{"compound": "AgGaSeS", "space_group": "I212121", "method": "GGA-PBEsol", "remark": "doubtful", "mean high-frequency relative permittivity": 8.738, "long-wavelength index of refraction (isotropic average)": 2.956}
{"compound": "HfGeSi₂O₈", "space_group": "C222, #21", "method": "GGA-PBEsol", "mean high-frequency relative permittivity": 3.779, "long-wavelength index of refraction (isotropic average)": 1.944}
{"compound": "InGaZnO₄", "space_group": "Imma, #74", "expt.": "InGaZnO4 (phase not stated): electronic permittivity 3.6", "method": "GGA-PBEsol", "mean high-frequency relative permittivity": 4.521, "long-wavelength index of refraction (isotropic average)": 2.126}
{"compound": "AlCl3", "space_group": "C2/m", "expt.": "refractive index 1.56 (at 589 nm)", "method": "PBE+D3(BJ)", "mean high-frequency relative permittivity": 3.114, "long-wavelength index of refraction (isotropic average)": 1.765}
{"compound": "SrMg3Se4", "space_group": "Pm-3m", "method": "GGA-PBEsol", "remark": "doubtful", "mean high-frequency relative permittivity": 6.818, "long-wavelength index of refraction (isotropic average)": 2.611}
{"compound": "PbCdTe₂", "space_group": "R3m, #160", "method": "PBE+D3(BJ)", "remark": "doubtful", "mean high-frequency relative permittivity": 11.90, "long-wavelength index of refraction (isotropic average)": 3.449}
{"compound": "ilmenite-type MgTiO₃", "method": "GGA-PBEsol", "mean high-frequency relative permittivity": 4.744}
{"compound": "cubic perovskite RbZnF₃", "space_group": "Pm-3m, #221", "expt.": "refractive index 1.508 (powder, at 589 nm, grain immersion)", "method": "PBE+D2", "mean high-frequency relative permittivity": 2.485, "long-wavelength index of refraction (isotropic average)": 1.577, "linear birefringence (e-ray index minus o-ray index)": 0.000}
{"compound": "YScP2O8", "space_group": "I-4m2", "method": "GGA-PBEsol", "mean high-frequency relative permittivity": 3.605, "long-wavelength index of refraction (isotropic average)": 1.899, "linear birefringence (e-ray index minus o-ray index)": 0.134}
{"compound": "Cs₂Pt₃S₄", "space_group": "Fmmm, #69", "method": "GGA-PBEsol", "mean high-frequency relative permittivity": 6.329, "long-wavelength index of refraction (isotropic average)": 2.516}
{"compound": "Zr₂SnSiO₈", "space_group": "I-4m2, #119", "method": "GGA-PBE", "mean high-frequency relative permittivity": 4.541, "long-wavelength index of refraction (isotropic average)": 2.131, "linear birefringence (e-ray index minus o-ray index)": 0.114}
{"compound": "ScGaAl2O6", "space_group": "R3", "method": "GGA-PBEsol", "mean high-frequency relative permittivity": 4.030, "long-wavelength index of refraction (isotropic average)": 2.007, "linear birefringence (e-ray index minus o-ray index)": -0.061}
{"compound": "Cd₃F₂Br₄", "space_group": "I4/mmm, #139", "method": "GGA-PBEsol", "mean high-frequency relative permittivity": 3.370, "long-wavelength index of refraction (isotropic average)": 1.836}
{"compound": "ordered Na₀.₂₅Li₁.₇₅O", "space_group": "P-43m, #215", "method": "GGA-PBE", "mean high-frequency relative permittivity": 2.946, "long-wavelength index of refraction (isotropic average)": 1.716, "linear birefringence (e-ray index minus o-ray index)": 0.000}
{"compound": "BiSb₃O₄Br₄", "space_group": "I4mm, #107", "method": "PBE+D3(BJ)", "mean high-frequency relative permittivity": 7.178, "long-wavelength index of refraction (isotropic average)": 2.679}
{"compound": "cubic BAs", "space_group": "F-43m", "expt.": "refractive index 3.29 (at 657 nm, Fabry-Perot interference)", "method": "PBEsol+D3(BJ)", "mean high-frequency relative permittivity": 9.967, "long-wavelength index of refraction (isotropic average)": 3.157, "linear birefringence (e-ray index minus o-ray index)": 0.000}
{"compound": "SrPbTi2O6", "space_group": "Fm-3m", "expt.": "Pb0.5Sr0.5TiO3 (alloy): refractive index 2.27 (film, at 532 nm)", "method": "GGA-PBEsol", "mean high-frequency relative permittivity": 7.492, "long-wavelength index of refraction (isotropic average)": 2.737, "linear birefringence (e-ray index minus o-ray index)": 0.000}
{"compound": "MgCdZn₂O₄", "space_group": "Amm2, #38", "method": "GGA-PBE", "remark": "doubtful", "mean high-frequency relative permittivity": 4.872}
{"compound": "ScYO3", "space_group": "Cm", "method": "r2SCAN+D3(BJ)", "mean high-frequency relative permittivity": 4.046, "long-wavelength index of refraction (isotropic average)": 2.011}
{"compound": "Cs₂PdHgI₆", "space_group": "I4/mmm, #139", "method": "GGA-PBE", "remark": "doubtful", "mean high-frequency relative permittivity": 6.448, "long-wavelength index of refraction (isotropic average)": 2.539}
{"compound": "B3P2N", "space_group": "Cmc21", "method": "GGA-PBE", "mean high-frequency relative permittivity": 8.448, "long-wavelength index of refraction (isotropic average)": 2.907}
{"compound": "Ca₄Se₃O", "space_group": "Pm-3m, #221", "method": "GGA-PBEsol", "mean high-frequency relative permittivity": 5.602, "long-wavelength index of refraction (isotropic average)": 2.367, "linear birefringence (e-ray index minus o-ray index)": 0.000}
{"compound": "TiSiCO₆", "space_group": "P2, #3", "method": "GGA-PBEsol", "mean high-frequency relative permittivity": 3.164, "long-wavelength index of refraction (isotropic average)": 1.779}
{"compound": "SnGeS₃Se", "space_group": "P1, #1", "method": "GGA-PBEsol", "mean high-frequency relative permittivity": 6.521, "long-wavelength index of refraction (isotropic average)": 2.554}